Computed values

Within MACE-MPA-0 (machine-learned potential), rhombohedral CoIrGeSi3 in R3m, No. 160 is found to have a bulk modulus of 168 GPa.

orthorhombic LuCo in Cmcm, No. 63 was studied in PBEsol+SOC (remark: doubtful: the average over energy may be far from the value at the Fermi level itself, and can even change the other way), where its density of states within about 0.2 eV of the Fermi level equals 0.964 states/eV per atom.

Within OFR2, trigonal discandium carbide in P-3m1, No. 164 is found to have a density of states within about 0.2 eV of the Fermi level of 0.807 states/eV per atom and a mean Fermi velocity of 2.120 10⁵ m/s.

Within r2SCAN, monoclinic TaNb2Cu2Al7 in Cm, No. 8 is found to have a density of states within about 0.4 eV of the Fermi level of 0.506 states/eV per atom.

AgSbS16F6 in C2/c (at 1.5 GPa) was studied in rVV10, where its lowest optical phonon at the zone centre (negative if imaginary) equals 26.10 cm⁻¹.

cubic PdCu4Ag in F-43m, No. 216 was studied in TPSS, where its density of states within about 0.2 eV of the Fermi level equals 0.399 states/eV per atom.

LiAgVF6 in P312 (on the lattice of NaLiVF6) was studied in r2SCAN, where its mean distance to the nearest neighbour equals 1.922 Å and its mean distance from the Ag site to its 6 nearest neighbours equals 2.276 Å.

Within r²SCAN-L, cubic MoTlF6 in Fm-3m, No. 225 is found to have a magnetic moment of 0.1 μB/atom.

tetragonal samarium oxyfluoride in P4/nmm, No. 129 was studied in PBEsol, where its magnetic moment equals 1.7 μB/atom.

Experiment gives Ag3In (Pm-3m) a volume of 17.79 Å³/atom (diffraction). Ag3In in I4/mmm was studied in r2SCAN, where its volume equals 18 Å³/atom.

Within PBEsol, hexagonal LaGdNi4Ga2 in P-6m2, No. 187 is found to have a volume of 17 Å³/atom.

Within PBEsol, tetragonal Ta2Co2AlBi in I-42d, No. 122 is found to have a hole mass (harmonic mean over directions) of 0.778 m_e.

trigonal Ca2ZnO3 in P-3m1, No. 164 was studied in HSE06, where its calculated smallest direct gap equals 4.837 eV and its hole mass (harmonic mean over directions) equals 0.911 m_e.

Within HSE06, Mg2Cu3Si-type Mn2Co3Ge (biaxial ε_∥ = -1%, (11-20) plane) is found to have a calculated band gap of 0.0 eV.

Ta3Ru3Ga2 in R3m was studied in PET-MAD-S 1.6 (machine-learned potential), where its volume equals 15 Å³/atom.

Ca3GeSe4 in P4/mmm was studied in r2SCAN, where its formation energy equals -1.7 eV/atom.

monoclinic MgTi2N in C2/m, No. 12 was studied in r2SCAN, where its volume equals 15 Å³/atom.

cubic Cr2AuSe4 in Fd-3m, No. 227 (parallel spin alignment) was studied in PBEsol, where its lattice constant a equals 10.48 Å, its density equals 7.128 g/cm³ and its mean distance to the nearest neighbour equals 2.492 Å.

tetragonal Mg8S3Se4Te in P4/mmm, No. 123 was studied in PET-OMat-S (machine-learned potential), where its elastic constant C44 equals 40.81 GPa, its Poisson's ratio (Hill average) equals 0.222, its longitudinal speed of sound in a polycrystal equals 5.561 km/s, its transverse speed of sound in a polycrystal equals 3.326 km/s and its elastic Debye temperature equals 399.7 K.

Experiment gives Fe3Pt (Cu3Au (L1_2) type, ordered, Pm-3m) a saturation moment per atom of 2.2 μB (extrapolated to 0 K, magnetization). L12 Fe3Pt (up-up-down spin configuration) was studied in PBEsol, where its magnetic moment equals 0.9 μB/atom.

tetragonal ZrTiPd2Si2 in I-4, No. 82 was studied in PET-OMat-S (machine-learned potential), where its bulk modulus equals 122 GPa.

Within PBEsol, In6PSb5 in Pmmm is found to have a lattice constant a of 3.543 Å, a lattice constant b of 7.671 Å, a lattice constant c of 11.03 Å, a density of 7.362 g/cm³ and a mean distance to the nearest neighbour of 3.108 Å.

Within HSE12s, IrCoGa2 in P4/mmm is found to have a calculated band gap of 0.0 eV.

cubic selenium dioxide in Fm-3m, No. 225 was studied in DD-r²SCANH, where its calculated smallest direct gap equals 1.974 eV.